First-principles data

cubic perovskite SrNbO3 (Pm-3m); PBE; volume 13.4 Å³/atom [measured: SrNbO3 (Pnma): volume 13.07 Å³/atom (diffraction)]
(H3O)PbI3 (R-3); r2SCAN; volume 28.9 Å³/atom
RbCu4S3 (Cmcm); r2SCAN+rVV10; volume 18.9 Å³/atom
Rb2Ga2As2O7 (P-3m1); r2SCAN+rVV10; volume 17.9 Å³/atom
Ga2TeS2 (Cc); r2SCAN+rVV10; volume 24.2 Å³/atom
BaMgGa3 (I-4m2); r2SCAN; volume 23.7 Å³/atom
Li4BaCd (P-3m1); r2SCAN+rVV10; volume 28.4 Å³/atom
RhZnAl (I4mm); r2SCAN; volume 13.7 Å³/atom